Mg3Zn3As4 (space group P-42m) | PET-OMat-S (machine-learned potential) | volume 22.6 Å3/atom
Rh6PbGe (space group P-6m2) | WC | N(E) within ~0.2 eV of EF 0.845 states/eV per atom
Si4C3Ge (space group Amm2), -2% uniaxial strain along [001] | r2SCAN meta-GGA | unit cell dimension a 3.223 angstrom | lattice parameter b 6.703 angstrom | c 9.251 angstrom | volumetric mass density 3.673 g/cm3 | avg. NN distance rNN 1.953 angstrom | d_min(Ge–first shell) 2.209 angstrom
nitratine (sodium nitrate) (space group R-3c) | MACE-MPA-0 (machine-learned potential) | volume 13.3 Å3/atom [experiment: volume 12.69 Å³/atom (diffraction)]